K2ClBr (space group R-3m), -1% biaxial strain in the (0001) plane by PBEsol -> V/N 32.1 Å3/atom
MoB (space group I41/amd) by PET-OMAD-S (machine-learned potential) -> V/N 10.2 Å3/atom [expt.: volume = 10.23 Å³/atom (diffraction)]
B2 CoGa (space group No. 221) by PBEsol -> V/N 11.4 Å3/atom [expt.: volume = 11.92 Å³/atom (diffraction)]
Ca3MnO4 (calcium manganese oxide) (space group No. 12), +0.5% biaxial strain in the (010) plane by PET-OMat-S+D3(BJ) (machine-learned potential) -> V/N 13.2 Å3/atom
fcc titanium by LDA -> V/N 16.0 Å3/atom [expt.: Ti (P63/mmc): volume = 17.66 Å³/atom (diffraction)]
HfSiO4 (hafnium(IV) silicate) (space group No. 123) by r²SCAN -> V/N 9.3 Å3/atom [expt.: HfSiO4 (I41/amd): volume = 10.73 Å³/atom (diffraction)]
Cs3Bi (space group Fm-3m), at 2 GPa by LDA -> V/N 40.0 Å3/atom
fluorite-type CoSi2 (space group Fm-3m), at 6 GPa by PBEsol -> V/N 12.1 Å3/atom [expt.: CoSi2 (Fm-3m) at ambient pressure: volume = 12.87 Å³/atom (diffraction)]
KIn2Cl3 (potassium indium chloride) (space group No. 71) by SevenNet-l3i5 (machine-learned potential) -> V/N 34.2 Å3/atom
Cs2AlGaS4 (cesium aluminum gallium sulfide) (space group No. 5) by PBEsol -> V/N 30.2 Å3/atom
YScN2 (yttrium scandium nitride) (space group No. 123) by LDA -> V/N 12.5 Å3/atom
MnFePtNi (space group Pmmm), -2.4% biaxial strain in the (001) plane by LDA -> V/N 11.5 Å3/atom
LiAc4HgGe2 (lithium actinium mercury germanide) (space group No. 166) by PBEsol -> V/N 29.5 Å3/atom
CdTe (cadmium(II) telluride), +1.5% biaxial strain in the (001) plane by PBEsol+D3 -> V/N 33.1 Å3/atom [expt.: unstrained CdTe (F-43m): volume = 34.01 Å³/atom (diffraction)]
SrAl2SnO6 (strontium aluminum tin oxide) (space group No. 121) by PBEsol -> V/N 10.4 Å3/atom
BaSrNF (space group R3m) by PBE+SOC -> V/N 21.5 Å3/atom